Simulation summary

crystal  space group  case  method  cell volume per atom [Å³/atom]  measured
Ti2RuNiBi2  I-42d  +1.6% biaxial strain in the (001) plane  PBEsol  19.3  -
Ga2S2Te  I41md, tetragonal  (110) biaxial strain, ε = -2%  r2SCAN  25.3  -
MgO6V2Zr  R3, rhombohedral  ferromagnetic  r2SCAN  10.8  -
L12 Cu3Pd  Pm-3m, cubic  -3% axial strain in the [111] direction  MEAM (force field)  11.9  unstrained Cu3Pd (Pm-3m): volume 12.56 Å³/atom (diffraction)
AgPdPt4Si2  Cm, monoclinic  -  HSE12s+SOC  15.0  -
Tl2SnSeTe  P21/m  -  MS2  32.4  -
Ca3LaSe4  Cmmm, orthorhombic  -2.25% axial strain in the [010] direction  PET-OMAD-S (machine-learned potential)  25.4  -
PdRhTi6  Pm-3, cubic  -  PBEsol  15.4  -
Co6NbNi3Ti2  R3m, rhombohedral  (11-20) biaxial strain, ε = -0.5%  HSE06  11.2  -
C5NbZr5  C2/m, monoclinic  -  HSE06  13.6  -
Cr3S8Ta  R-3m, rhombohedral  parallel (FM) spin order  mBEEF  19.5  -
PbHg4S5  I4/mmm  at 0.5 GPa  GAM  24.3  -
RhTiV  P2/c, monoclinic  under an applied pressure of 10 GPa  HSE06  13.6  -
NO5V  P4/nmm, tetragonal  -  SevenNet-0+D3(BJ) (machine-learned potential)  10.8  -
PbPt6Ta  Cmmm, orthorhombic  Cmmm ordering  PET-OMat-S (machine-learned potential)  16.8  -
Fe2MnSi  P42/mmc, tetragonal  -  PBEsol  10.5  Fe2MnSi (Fm-3m): volume 10.92 Å³/atom (diffraction)